Simulation summary

Zr<sub>2</sub>Co in I4/mcm, No. 140 | r²SCAN | shear modulus of elasticity 28.2 GPa | elastic modulus (E) 77.7 GPa | negative ratio of transverse to axial strain 0.38 | crystal density 7.18 g/cm^3 | bulk modulus −V(∂P/∂V) 107 GPa | universal anisotropy 3.0; vs measured: bulk modulus = 100 GPa (tetragonal CuAl2-type, 303 K, high-pressure synchrotron XRD)